Calculated properties

| Crystal | Space group | expt. | Theory | Remark | Enthalpy of formation [eV/atom] |
|---|---|---|---|---|---|
| NiCuSn2 | P3m1 | - | DFT-PBEsol | - | -0.18 |
| FeNiSi4 | P4/mmm | - | DFT-PBEsol | - | -0.48 |
| RuNiGeSi | Pm | - | DFT-PBEsol | - | -0.44 |
| BaMoS3 | P6_3/mmc | - | DFT-PBEsol | - | -1.25 |
| InGa2BN4 | P3m1 | - | DFT-PBEsol | - | -0.23 |
| Al3As2Sb | Imm2 | - | DFT-PBE | doubtful: it includes the strain energy of another functional's geometry | -0.36 |
| lanthanum yttrium oxide (LaYO3) | P3m1 | - | DFT-PBEsol | - | -3.56 |
| WZrSe2Te2 | P3m1 | - | DFT-r2SCAN | doubtful: it includes the strain energy of another functional's geometry | -0.66 |
| copper indium telluride (CuInTe2) | P3m1 | CuInTe2 (I-42d): formation enthalpy = -0.2775 eV/atom | DFT-r2SCAN | - | -0.31 |
| HfNbV2S8 | P2/m | - | SCAN | doubtful: it includes the strain energy of another functional's geometry | -1.05 |
| Cd2Hg2SSeTe2 | Pmm2 | - | DFT-r2SCAN | - | -0.41 |
| HfNbO4 | Pc | - | rSCAN | doubtful: it includes the strain energy of another functional's geometry | -3.29 |
| TiWCo6 | P4/mmm | - | PET-OMat-S (machine-learned potential) | - | -0.18 |
| Cu3Au-type PtCu3 | - | formation enthalpy = -43.2 kJ/mol | DFT-PBE | - | -0.14 |
| CeFeRuP2 | I-4m2 | - | DFT-PBE | - | -0.98 |
| LaTi2ScO6 | Cm | - | DFT-PBE | doubtful: it includes the strain energy of another functional's geometry | -3.11 |